| crystal | space group | case | method | remark | result | observed |
|---|---|---|---|---|---|---|
| ordered Fe2CoSi0.5Ge0.5 | P-4m2 | - | HSE | - | density of electronic states g(E) within roughly 0.4 eV on either side of the Fermi level 0.303 states/eV per atom; spin polarization near E_F -12.33 %; max. atomic spin moment m_s 3.136 Bohr magnetons | - |
| titanium disulfide | I4_1/amd | gold substituting for titanium, 1-in-8 replacement | GGA-PBEsol | - | substitution energy E_sub 5.21 eV | - |
| Ba2CaMg3 | P4/mmm | La substituting for Ca, 1 in 4 | r²SCAN | - | substitution energy E_sub -0.09 eV | - |
| KNa2Au3C6 | C2/m | - | GGA-PBEsol | - | directional harmonic mean hole mass ⟨1/m_h*⟩⁻¹ 0.753 m0; VRH shear modulus G 21.91 GPa; Young's modulus (Voigt–Reuss–Hill average) 56.62 GPa; highest Γ-point phonon frequency of the simulation cell 1995 cm^-1; formation energy referenced to the P4/mmm phases of NaAuC2 and KAuC2 15.24 meV/atom; Poisson's ratio from the Hill-averaged bulk and shear moduli 0.292 | - |
| Hf3ZrTi2Ni2 | I4mm | - | r²SCAN | - | ρ_calc 9.854 g/cm³; ⟨d_NN⟩ 2.792 Å; a 4.428 Å; unit-cell edge length c 14.44 Å; avg. distance from Hf to its 13 NNs 2.968 Å; avg. distance from Zr to its 13 NNs 2.986 Å | - |
| NaLi2CrO4 | I-42m | Ca substituting for Na, 1 in 4 | r²SCAN | - | a 5.069 Å; unit-cell edge length c 6.839 Å; average distance from the dopant site to its 4 nearest neighbors 2.326 Å; change in average atomic volume -1.965 % | - |
| SrCo3Rh2P2 | Cm | - | r²SCAN | - | average nearest-neighbor distance for rhodium atoms 2.275 Å; average nearest-neighbor distance for cobalt atoms 2.211 Å | - |
| Ti6WO12 | R-3 | - | MACE-MPA-0 (machine-learned potential) | without LO-TO splitting | ω_max(Γ) 547 cm^-1 | - |
| Hf2NbS3Te3 | P3m1 | neutral vacant hafnium site (next to 6 S), pure-element reservoirs, 36-atom supercell | rVV10 | - | defect formation enthalpy ΔH_f 7.39 eV | - |
| MnFeSi2 | P4/mmm | cobalt substituting for iron, 1-in-8 replacement | r²SCAN | - | substitution energy E_sub -0.57 eV | - |
| Y2ScN3 | P-3m1 | - | optB88-vdW | - | computed HOMO-LUMO energy gap ΔE_HL 0.092 eV | - |
| Ti2Cu3Al | P6_3/mmc | (10-10) slab, 12.8 Å thick film | r2SCAN+D3(BJ) | - | density of electronic states g(E) within roughly 0.2 eV on either side of the Fermi level 0.580 states/eV per atom; spin polarization near E_F 6.76 %; max. atomic spin moment m_s 1.227 Bohr magnetons | - |
| CsPbI3 | Cmcm | (110) surface, 9.0 Å film | DFT-LDA | - | IP 5.89 eV | CsPbI3 (orthorhombic perovskite, Pnma): ionisation energy = 6.25 eV (film, UPS with fitted band onset) |
| Y2PdGe | P2_1/m | (110) slab, 10.0 Å thick film | HSEsol | - | workfunction 4.26 eV | - |
| orthorhombic silver indium selenide | - | (100) slab, 3.7 Å thick film | HISS | doubtful: it includes the strain energy of another functional's geometry | surface energy 0.29 J/m² | - |
| Be2ZnTe3 | Cc | neutral vacant beryllium site (site 2 of 2), 36-atom simulation cell | r²SCAN | - | mean outward NN displacement Δr around the defect -0.001 Å; maximum host-atom displacement 0.059 Å | - |
| Zr2Ta3WC6 | P-3m1 | neutral oxygen interstitial defect, pure-element reservoirs, 36-atom supercell | HSE | doubtful: it includes the strain energy of another functional's geometry | defect formation enthalpy ΔH_f 1.39 eV | - |
| Sr2Pt3AuAs4 | P-4m2 | neutral Sr-on-Pt antisite (4-fold site), 40-atom cell | r2SCAN+SOC | - | density of electronic states g(E) within roughly 0.4 eV on either side of the Fermi level 0.321 states/eV per atom | - |
| Heusler ScCu2Al | - | (110) slab, 4.3 Å thick film | LDA (VWN) | doubtful: it includes the strain energy of another functional's geometry | surface energy 1.69 J/m² | - |
| MnZn2N3 | Cmc2_1 | (100) slab, 14.1 Å thick film | PBEsol+DMFT | not the ground state | max. long-lived d moment (PM state) 1.785 Bohr magnetons; largest unscreened (instantaneous) d-shell local moment 2.368 Bohr magnetons | - |
| FeRhAl2 | P4/mmm | (110) slab, 4.1 Å thick film | BEEF-vdW | - | workfunction 4.71 eV | - |
| Sr2MgS3 | P-3m1 | (10-10) slab, 14.0 Å thick film | DFT-LDA | - | E_vac − E_CBM 2.78 eV | - |
| MnCo5Ga2 | I4/mmm | (100) slab, 10.0 Å thick film | r²SCAN | - | workfunction 4.81 eV | - |
| TaCrAlC | P63mc | (10-10) surface, 5.1 Å film | GGA-PBEsol | - | density of electronic states g(E) within roughly 0.2 eV on either side of the Fermi level 0.777 states/eV per atom; max. atomic spin moment m_s 1.323 Bohr magnetons | - |